[rev-vdW-DF2] wurtzite AlN [P63mc], +1.2% biaxial strain in the (0001) plane: cell volume per atom = 10.8 Å3/atom [expt.: unstrained AlN (P63mc): volume 10.43 Å³/atom (diffraction)]
[DFT-r2SCAN] Al₂GaYN₄ [C2/m], +0.5% uniaxial strain along [100]: cell volume per atom = 10.2 Å3/atom
[DFT-r2SCAN] HfWSiGe [Pmmm]: cell volume per atom = 16.3 Å3/atom
[DFT (LDA)] ilmenite FeTiO₃, -1.2% biaxial strain in the (0001) plane: cell volume per atom = 9.7 Å3/atom [expt.: unstrained FeTiO3 (R-3): volume 10.53 Å³/atom (diffraction)]